Ca2CuTeO6 [P-1]
functional: r2SCAN+U
B_0: 126 GPa

Ga2Al2Sb3As [P-4m2], (113) facet
functional: DFT (r2SCAN)
E_surf: 0.8 J m⁻²

MgTi3N4 [R-3m]
functional: DFT (r2SCAN)
ΔH_f: -1.8 eV/atom

silver titanate (Ag2TiO3) [P63/mcm]
functional: r2SCAN+U
cell volume per atom: 13 Å^3/atom
experiment: Ag2TiO3 (C2/c): volume 13.18 Å³/atom (diffraction)